With DFT (r2SCAN), we obtain for MgTiZn6 in P4/mmm a lattice parameter along the a axis of 3.966 Å, a c of 7.695 Å, a calculated density of 6.373 g/cm3 and an average nearest-neighbor distance of 2.746 Å. With DFT (PBEsol), we obtain for ordered In₀.₂₅Ga₀.₇₅P₀.₅Sb₀.₅ in P-4m2 an isotropic shear modulus μ (Hill approximation) of 31.38 GPa, a polycrystalline Young's modulus (Hill) of 80.30 GPa, a C11 of 108.0 GPa, a C12 of 29.25 GPa, a C13 of 45.21 GPa and a C33 of 91.18 GPa. With DFT (r2SCAN), we obtain for ZnPb₅Se₆ in C2/m (remark: doubtful) a mean electronic dielectric constant ε∞ of 15.20 and a static refractive index n(0) averaged over directions of 3.899. With hybrid DFT (HSE06), we obtain for ZrGaGe₂ in I4/mmm a volume per atom of 17.7 Å^3/atom. With DFT (r2SCAN), we obtain for AuSnSb₂ in Cmmm (at a pressure of 0.5 GPa) (remark: doubtful) a N(E) within ~0.2 eV of EF of 0.430 states/eV per atom. Measurements on SrTiN2 (P4/nmm) find a band gap of 1.63 eV (polycrystal, optical absorption edge). With PBEsol+DMFT, we obtain for SrTiN2 in I-42d a calculated band-gap energy of 3.34 eV. With DFT (PBEsol), we obtain for LiZn2AlO4 in I-42m a volume per atom of 10.9 Å^3/atom. Calculations on Y₂In₂AlN₅ in R-3m with RS-DDH yield a calculated band-gap energy of 2.39 eV. With r2SCAN+SOC, we obtain for Ta₄ZrVN₆ in P-6 a N(E) within ~0.4 eV of EF of 0.162 states/eV per atom. With HISS, we obtain for ZrNb5 in Cmmm (at 7.5 GPa) a calculated band-gap energy of 0.00 eV. With DFT (r2SCAN), we obtain for Ba₂H₃Br in P-3m1 (+3% [11-20]/[1-100] shear strain) a strain energy of 1.292 meV/atom and a stress in shear of 0.631 GPa. With DFT (PBEsol), we obtain for RbLaIn₂Cl₆ in R3 (remark: without LO-TO splitting) a highest optical phonon frequency at Γ of 240 cm^-1.